Calculated properties

compound & space group & system & theory & result & lab value \\
\hline
Pt$_4$SSe$_4$Te$_3$ & Cm & - & r2SCAN+D3(BJ) & mean distance from S to its 3 nearest neighbours 2.463 Å; mean distance from Te to its 3 nearest neighbours 2.663 Å & - \\
AgAuMgY & F$\bar{4}$3m & - & PBEsol & formation energy -0.57 eV/atom & - \\
Gd$_2$La$_2$N$_3$O & Pm & - & SevenNet-l3i5 (machine-learned potential) & volume 16.7 Å³/atom & - \\
AlHf$_3$N$_2$ & Immm & - & PBEsol & lowest optical phonon at the zone centre (negative if imaginary) -88.03 cm⁻¹ & - \\
CoITe & Pmmn & +2.4% [100] uniaxial strain & r2SCAN+rVV10 & volume 26.5 Å³/atom & - \\
Ga$_3$InP$_2$Sb$_2$ & P$\bar{4}$m2 & - & HSE06 & theoretical smallest direct gap 0.714 eV & - \\
C$_4$GeHfTi$_2$ & P3m1 & - & PET-OMat-S (machine-learned potential) & elastic constant C44 57.57 GPa; Poisson's ratio (Hill average) 0.347; longitudinal speed of sound in a polycrystal 6.042 km/s; transverse speed of sound in a polycrystal 2.926 km/s; elastic Debye temperature 409.9 K & - \\
AgAlS$_2$ & P3m1 & - & MACE-MPA-0+D3(BJ) (machine-learned potential) & volume 18.1 Å³/atom & volume = 18.14 Å³/atom (diffraction) \\